| compound | space group | case | method | average volume per atom [Å³/atom] | expt. |
|---|---|---|---|---|---|
| VAl<sub>3</sub>Fe<sub>6</sub>Si<sub>2</sub> | #65 | - | DFT-r2SCAN | 11 | - |
| M'-lutetium orthotantalate | #13 | ε<sub>biax</sub> = +1.2% in the (100) plane | DFT-PBEsol | 12 | unstrained LuTaO4 (P2/c): volume 11.92 Å³/atom (diffraction) |
| Cu<sub>2</sub>LuYTe<sub>4</sub> | #10 | - | r2SCAN+D3(BJ)-ATM | 27 | - |
| Ga<sub>2</sub>NiSe<sub>4</sub> | #111 | - | PET-OMat-S (machine-learned potential) | 24 | - |